Computed values

| crystal | symmetry | system | theory | remark | result | experiment |
|---|---|---|---|---|---|---|
| Si2CGe | R3m | neutral Ge vacancy (site 2 of 2), 32-atom cell, from the pure elements | r2SCAN | doubtful | formation energy -0.18 eV | - |
| SnCaRb2Cl6 | R3 | Ba atom occupying a Rb lattice site (site 1 of 2), 1 in 6 | PBE | - | unit-cell parameter a 7.902 Å; cell length c 18.30 Å; doped-site bond distance d_avg, averaged over the 6 nearest neighbours 3.195 Å; relative change in volume per atom 0.357 % | - |
| β-Ti3Au | Pm-3n | Zn substituting for Au, 1 in 8 | r2SCAN | - | substitutional energy 1.05 eV | - |
| barium tellurate | I4_1/a | - | MACE-MPA-0 (machine-learned potential) | - | K0 57 GPa | - |
| Sn2Cu3Ag3 | Pmm2 | - | rev-vdW-DF2 | - | electronic density of states near the Fermi level (within about 0.4 eV) 0.266 states/eV per atom | - |
| GaIn3Te2Se2 | P3m1 | Pb atom occupying an In lattice site (next to 1 In and 3 Se), 1 in 12 | PBE+D3(BJ) | - | unit-cell parameter a 4.136 Å; cell length c 16.93 Å; doped-site bond distance d_avg, averaged over the 4 nearest neighbours 2.880 Å; relative change in volume per atom 0.921 % | - |
| R8 Ge | R-3 | - | rev-vdW-DF2 | - | electronic density of states near the Fermi level (within about 0.4 eV) 0.171 states/eV per atom | - |
| InAlZnSe4 | I-4 | - | PET-OMat-S+D3(BJ) (machine-learned potential) | - | K0 39 GPa | - |
| NiAs-type CrSb | P63/mmc | - | PBEsol | - | electronic density of states near the Fermi level (within about 0.2 eV) 0.535 states/eV per atom; mean magnitude of the group velocity on the Fermi surface 4.778 10⁵ m/s; spin polarization P close to the Fermi level 36.17 %; largest local magnetic moment (spin contribution) 2.901 Bohr magnetons | ordered moment 2.7 μB (B8_1 (NiAs type), for Cr, given as 2S, below Neel point, neutron diffraction) |
| RhNi2Te4 | C2/m | - | MACE-MPA-0 (machine-learned potential) | - | VRH shear modulus G 31.05 GPa; Hill-averaged Young's modulus 82.62 GPa; highest Gamma-point phonon wavenumber of the calculated cell 175.7 cm^-1; formation energy referenced to the C2/m phases of Rh3Te4 and Ni3Te4 2.605 meV per atom | - |
| IrMnBr6 | C2/c | - | rev-vdW-DF2 | - | net magnetization 0.50 μB/atom | - |
| ordered Sc0.5Al0.5N | Cm | - | r2SCAN | - | formation energy from the elements -1.75 eV per atom | - |
| ordered InP0.5Sb0.5 | - | (11-20) film, about 9 Å thick ({110} on the underlying cubic axes) | PBE+D4 | - | EA 4.00 eV | - |
| chalcopyrite ZGP | I-42d | - | LDA | - | atomic volume 19.2 Å³/atom | volume 20.05 Å³/atom (diffraction) |
| Al2NP | P3m1 | - | PBE | - | atomic volume 15.3 Å³/atom | - |
| ordered Cd0.25Zn0.75O | Cm | - | PBE | - | mean bond length at the Cd site for 4-fold coordination 2.191 Å | - |
| Al3CuPt | P3m1 | - | PBE | - | formation energy from the elements -0.60 eV per atom | - |
| Al6Cu2AgCo | P3m1 | neutral Co-on-Cu antisite (next to 8 Al and 3 Co), 30-atom cell, from the pure elements | revPBE | doubtful: it includes the strain energy of another functional's geometry | formation energy -0.91 eV | - |
| Cs2CoNiCl6 | P-3m1 | neutral Cs interstitial, 30-atom cell, from the pure elements | MACE-MPA-0 (machine-learned potential) | - | formation energy -0.21 eV | - |
| Zn2MgTe3(100) surface | Imm2 | 6.5 Å film | WC | - | EA 3.53 eV | - |
| rock-salt TiN | Fm-3m | (110) surface, 6.0 Å film | PBE | - | work function φ 3.28 eV | TiN (Fm-3m): work function 4.6 eV |
| brucite-type H2ZnO2 | - | sheet, 3 layers | PBEsol+D3(BJ)+U | - | VBM depth below vacuum 4.01 eV | - |
| GaInPAs | R3m | - | PBE | - | unit-cell parameter a 4.141 Å; cell length c 20.27 Å | - |
| Sb2STe2 | R3m | sheet, 1 layer | PBE+D3(BJ) | - | mean nearest-neighbor separation 2.897 Å; thickness between the outermost atoms 7.159 Å; unit-cell parameter a 4.115 Å | - |